Calculations on a freestanding sheet of ZrHf$_4$S$_{10}$ with GGA-PBE yield an ionisation energy of 6.23 eV. Calculations on the (100) ZnMgF$_4$ surface [Cmmm] (6.7 Å thick) with GGA-PBE yield an ionisation energy of 9.17 eV. Calculations on the (11$\bar{2}$0) ZnMg$_3$Se$_4$ surface [R$\bar{3}$m] (9.6 Å thick) with PBE+D3(BJ) yield an ionisation energy of 4.67 eV. Calculations on a sheet of HfSnS4 [C2/m] (1 layer) with GGA-PBEsol yield an ionisation energy of 6.68 eV. Calculations on the (110) antifluorite Li$_2$S surface [Fm$\bar{3}$m] (4.0 Å thick) with RPBE yield an ionisation energy of 4.88 eV. With GGA-PBEsol, we obtain for the (11-20) surface of In4GaP3Sb2 [R3m] (6.4 Å film) an ionisation energy of 4.98 eV. With HSE06@PBE, we obtain for a freestanding sheet of beta-GaS (2-layer) an ionisation energy of 6.44 eV. Experimentally, GaS (P63/mmc) has an ionisation energy of 6.5 eV (ultraviolet photoemission in ultrahigh vacuum). Calculations on the (11$\bar{2}$0) RbCsH$_2$ surface [R$\bar{3}$m] (4.4 Å thick) with PBE+D3(BJ) yield an ionisation energy of 2.89 eV. Calculations on a freestanding sheet of BiBr$_3$ [P$\bar{3}$1m] (2-layer) with rSCAN yield an ionisation energy of 7.46 eV. With HSE, we obtain for the (110) surface of rock-salt NaBr [Fm-3m] (4.3 Å film) an ionisation energy of 7.12 eV. Calculations on a freestanding sheet of tetradymite-type Bi$_2$Se$_2$Te (1-layer) with r2SCAN+rVV10 yield an ionisation energy of 6.19 eV. With rev-vdW-DF2, we obtain for a sheet of SnGeSe2 [Pmc21] (1 layer) (remark: doubtful) an ionisation energy of 4.88 eV. Calculations on the (100) Al$_2$GaP$_3$ surface [I$\bar{4}$m2] (3.9 Å thick) with GGA-PBE yield an ionisation energy of 5.88 eV. With revPBE, we obtain for the (100) SiGe surface [Pmma] (7.9 Å slab, dangling bonds saturated with H) an ionisation energy of 4.57 eV. With PBE+D3, we obtain for a sheet of PbHgSeTe [P63mc] (1 layer) (remark: doubtful) an ionisation energy of 5.74 eV. With LDA, we obtain for the (010) ferroelectric orthorhombic HfO$_2$ surface (10.1 Å thick) an ionisation energy of 7.40 eV.